Formula; Space group; Functional; Result; lab value
ordered ZnTe0.5Se0.5; #115; HSE; "B (HSE06) 54 GPa; HSE06 shear modulus G 26 GPa; HSE06 Young's modulus 68 GPa; Debye sound velocity vD 2.465 km/s; lowest shear modulus over all planes and directions 17.0 GPa"; -
Ba3In2O6; #139; HSE; "B (HSE06) 99.8 GPa; HSE06 shear modulus G 40 GPa; HSE06 Young's modulus 107 GPa"; -
ordered Ba1.5Sr0.5NF; #8; HSE; "B (HSE06) 49.6 GPa; HSE06 shear modulus G 22 GPa; HSE06 Young's modulus 58 GPa"; -
Cu4SnP10; R3m; HSE; "B (HSE06) 61 GPa; HSE06 shear modulus G 55 GPa; HSE06 Young's modulus 126 GPa"; -
stannite Cu2CdSiTe4; I-42m; HSE06+D3; "B (HSE06) 60 GPa; HSE06 shear modulus G 24 GPa; HSE06 Young's modulus 62 GPa; Debye sound velocity vD 2.214 km/s; lowest shear modulus over all planes and directions 14.2 GPa"; -
ZnBe2Te3; #44; HSE06+D3; "B (HSE06) 63 GPa; HSE06 shear modulus G 38 GPa; HSE06 Young's modulus 94 GPa; Pugh's ratio B/G 1.66; lowest shear modulus over all planes and directions 25.5 GPa"; -
ordered HgTe0.75Se0.25; #31; HSE; "B (HSE06) 42 GPa; HSE06 shear modulus G 15 GPa; HSE06 Young's modulus 40 GPa"; -
AgAsF6; #225; HSE; "B (HSE06) 23.2 GPa; HSE06 shear modulus G 5 GPa; HSE06 Young's modulus 14 GPa"; -
Zn2TiO4; P4322; HSE; "B (HSE06) 177 GPa; HSE06 shear modulus G 69 GPa; HSE06 Young's modulus 184 GPa"; Zn2TiO4 (alloy, Fd-3m): bulk modulus = 162 GPa (synchrotron XRD in a diamond-anvil cell)
Sc2TiO5; #36; HSE; "B (HSE06) 175.1 GPa; HSE06 shear modulus G 74 GPa; HSE06 Young's modulus 195 GPa"; -
CrTi2O5; #2; HSE; "B (HSE06) 209 GPa; HSE06 shear modulus G 97 GPa; HSE06 Young's modulus 252 GPa"; -
MgAl2Te4; I-4; HSE; "B (HSE06) 28.1 GPa; HSE06 shear modulus G 16 GPa; HSE06 Young's modulus 41 GPa"; -
Sr2EuBiO6; P21/c; HSE; "B (HSE06) 127.5 GPa; HSE06 shear modulus G 64 GPa; HSE06 Young's modulus 164 GPa"; -
Cd2ZnSe3; #36; HSE06+D3; "B (HSE06) 61 GPa; HSE06 shear modulus G 19 GPa; HSE06 Young's modulus 51 GPa; Debye sound velocity vD 2.036 km/s; lowest shear modulus over all planes and directions 15.6 GPa"; -
Ag2ZnGeTe4; #82; HSE06+D3; "B (HSE06) 52 GPa; HSE06 shear modulus G 17 GPa; HSE06 Young's modulus 46 GPa; Debye sound velocity vD 1.859 km/s; lowest shear modulus over all planes and directions 9.7 GPa"; -
ordered CdTe0.5S0.5; #115; HSE06+D3; "B (HSE06) 55 GPa; HSE06 shear modulus G 15 GPa; HSE06 Young's modulus 40 GPa; Debye sound velocity vD 1.835 km/s; lowest shear modulus over all planes and directions 8.5 GPa"; -